Calculated properties

- AlGaP2 (P-4m2), (001)-plane biaxial strain: +1%: GGA-PBE length of lattice vector a 3.934 angstrom, cell length c 5.449 angstrom, density 3.123 g/cm³, mean NN distance 2.390 angstrom, shortest P–neighbor distance in the first coordination shell 2.388 angstrom, distance from P to its farthest first-shell neighbor 2.398 angstrom
- Ga5InP2As4 (Pm): PET-OMAD-S (machine-learned potential) θ_D from the mean sound velocity 313.1 K
- LaH3O3 (P63), at the lattice parameters of YH3O3: B3LYP calculated bandgap 7.1 eV
- HgCdTe2 (P-4m2): r²SCAN atomic volume 35 Å^3/atom
- NbTa3N4O4 (Cm), (001)-plane biaxial strain: +1%: GGA-PBEsol strain energy E_s 3.703 meV per atom, half-trace of the in-plane stress tensor (compression negative) 4.634 GPa
- titanium (Ti) (Fm-3m): DFT-LDA atomic volume 16 Å^3/atom; vs expt.: Ti (P63/mmc): volume 17.66 Å³/atom (diffraction)
- ScGaN2 (P3m1): BLYP atomic volume 14 Å^3/atom
- Ni3CoSi2 (P21/m), (001) biaxial strain, ε_∥ = +3.6%, ε_⊥ = 0: DFT-LDA electronic DOS in a window of about ±0.4 eV centered on the Fermi energy 0.547 states/eV per atom, strain energy E_s 40.02 meV per atom, half-trace of the in-plane stress tensor (compression negative) 15.71 GPa